Computed values

| crystal | symmetry | case | method | remark | result | measured |
|---|---|---|---|---|---|---|
| Mg6La4AgAu | Fmm2 | - | BEEF-vdW | - | formation energy from the elements -0.23 eV atom⁻¹ | - |
| Sc5Ga3N8 | Immm | - | DFT (PBEsol) | - | lowest ω_opt(Γ) (< 0 if imaginary) 70.46 cm^-1 | - |
| Ti2Sn2Te3SSe4 | P1 | +2.4% shear strain between [010] and [001] | hybrid DFT (HSE06) | - | average nearest-neighbour interatomic distance 2.441 angstrom; d_min(S–first shell) 2.262 angstrom; longest S bond length in the first coordination shell 2.428 angstrom | - |
| MgTiRuIr | F-43m | +2% biaxial strain in the (111) plane | DFT (PBEsol) | - | volume 14.7 A^3/atom | - |
| tellurium disulfide (TeS2) | C2 | +2.4% biaxial strain in the (100) plane | r²SCAN+D3(BJ) | - | c-axis lattice parameter 5.021 angstrom; volumetric mass density 3.881 g/cm^3; average nearest-neighbour interatomic distance 2.205 angstrom; d_min(S–first shell) 2.073 angstrom; longest S bond length in the first coordination shell 2.073 angstrom; out-of-plane strain normal to (100) -3.663 % | - |
| SnSi3 | P-3m1 | at 6 GPa | SCAN0 | - | calculated minimum vertical band gap 1.593 eV | - |
| YNiB2 | Amm2 | at 4 GPa | DFT (PBEsol) | - | volume 12.9 A^3/atom | - |
| VW | Pm-3m | - | DFT-LDA | - | calculated VBM–CBM gap 0.00 eV | - |
| Na3AlGa2O6 | C2/m | - | CAM-B3LYP | - | calculated VBM–CBM gap 8.74 eV | - |
| LaAg2Ga2 | I4/mmm | - | HSE12s | - | bulk modulus B_0 76 GPa | - |
| ST12 germanium | - | - | DFT (PBEsol) | - | Voigt–Reuss–Hill shear modulus 47.68 GPa; Young's modulus E in the Hill approximation 113.5 GPa; relative energy (diamond lattice taken as zero) 106.7 meV/atom; Poisson's ratio (Voigt–Reuss–Hill average) 0.190; hardness (Vickers, empirical estimate) 7.200 GPa | Ge (Fd-3m): shear modulus 54.5 GPa (isotropic aggregate from single-crystal elastic data), Young's modulus 131.6 GPa (isotropic aggregate from single-crystal elastic data), Poisson's ratio 0.207 (isotropic average of measured elastic constants); Ge (diamond, Fd-3m): Vickers hardness 7.65 GPa |
| β-Fe2Ge | - | - | hybrid DFT (HSE06) | - | calculated VBM–CBM gap 0.00 eV | - |
| AlIn3Se4 | Pm-3m | - | DFT (PBEsol) | - | volumetric mass density 6.095 g/cm^3; average nearest-neighbour interatomic distance 2.861 angstrom; lattice parameter a 5.721 angstrom; mean distance d_avg of the 6 nearest atoms from the Se site 2.861 angstrom | - |
| BiNO2F6 | Cmmm | at 6 GPa | HSE06+D3 | - | lowest ω_opt(Γ) (< 0 if imaginary) -59.58 cm^-1 | - |
| Li2Pd3Zn | P4/mmm | - | MACE-MPA-0 (machine-learned potential) | - | elastic tensor component C44 53.61 GPa; Poisson's ratio (Voigt–Reuss–Hill average) 0.301; longitudinal sound velocity v_l (polycrystalline) 3.989 km s⁻¹; S-wave velocity of the polycrystalline material 2.126 km s⁻¹; Debye temperature from elastic wave velocities 294.4 K | - |
| InAlSe2 | Cc | - | DFT (PBEsol) | doubtful: it relaxed to a cell whose proportions differ from the given one's by over 8% | electron band mass 0.27 m_0 | - |
| AsTe2 | C2/m | - | DFT (PBEsol) | without LO-TO splitting | maximum zone-center phonon frequency (no LO-TO splitting) 199 cm^-1 | - |
| AgIrZn2 | I-4m2 | on the lattice of MgIrZn2 | WC | - | DOS within ~0.2 eV of E_F 0.434 states/eV per atom; average Fermi velocity 6.009 10⁵ m/s | - |
| SrCa5Ge2O2 | I4/mmm | - | MACE-MPA-0 (machine-learned potential) | - | Debye temperature from elastic wave velocities 428.7 K | - |
| Cs2GeS3 | C2/m | - | DFT (PBEsol) | - | S-wave velocity of the polycrystalline material 1.325 km s⁻¹; Debye temperature from elastic wave velocities 137.3 K | - |
| nitrogen (N) | Cmcm | +3% uniaxial strain along [010], other dimensions held | HSE06+D3 | - | calculated minimum vertical band gap 9.659 eV; strain-induced change in total energy -0.781 meV/atom; uniaxial stress (tension positive) 0.173 GPa | N2 (Pa-3): optical gap 8.5 eV (film, 6 K, VUV absorption) |
| Rh2Ni3 | Immm | -1.5% biaxial strain in the (100) plane, other dimensions held | DFT (r2SCAN) | - | average nearest-neighbour interatomic distance 2.498 angstrom; d_min(Ni–first shell) 2.488 angstrom; longest Ni bond length in the first coordination shell 2.606 angstrom | - |
| BaSrCa2O2Se2 | P3m1 | on the lattice of BaSrCa2O2S2 | DFT (PBEsol) | without LO-TO splitting | maximum zone-center phonon frequency (no LO-TO splitting) 573 cm^-1 | - |
| YBiO2I2 | P4mm | +1% biaxial strain in the (001) plane | HSE06+D3(BJ) | - | lowest ω_opt(Γ) (< 0 if imaginary) 51.64 cm^-1 | - |